Computed values

When HgMgTe4Zn2 [No. 38] is calculated with r2SCAN, the V/N is 31.5 Å^3/atom.
We ran MACE-MPA-0 (machine-learned potential) on TaTi6Zr [No. 38] and found that its V/N is 18.0 Å^3/atom.
We ran r2SCAN on ReNiSn [P-43m] (at 15 GPa) and found that its V/N is 15.6 Å^3/atom.
We ran optPBE-vdW on HfMoS2Te2 [No. 187] and found that its V/N is 23.4 Å^3/atom.
We ran PBEsol on CoIr2Ta [No. 40] and found that its V/N is 13.8 Å^3/atom.
We ran LDA on full-Heusler HfNi2Sn [No. 225] and found that its V/N is 14.4 Å^3/atom. Experiment gives HfNi2Sn (Fm-3m) a volume of 15.19 Å³/atom (diffraction).
We ran PET-MAD-S 1.6 (machine-learned potential) on Cd3MgSSe3 [No. 156] and found that its V/N is 27.2 Å^3/atom.
When Pb3Si2Sn5 [No. 44] (-4.5% equibiaxial strain in (010)) is calculated with SCAN, the V/N is 31.8 Å^3/atom.
When Au2Cr [No. 62] is calculated with PBEsol (remark: not the ground state), the V/N is 16.3 Å^3/atom.
When carbon dioxide [No. 136] (external pressure of 2 GPa) is calculated with PBEsol+D3, the V/N is 12.1 Å^3/atom. Experimentally, CO2 (Pa-3) at ambient pressure has a volume of 14.82 Å³/atom (150 K, diffraction).
When Hf3PdCoAuAl3 [P-6] is calculated with PET-OMat-S (machine-learned potential), the V/N is 17.2 Å^3/atom.
When Ge7SiSn8 [No. 156] is calculated with PET-OMat-S (machine-learned potential), the V/N is 29.9 Å^3/atom.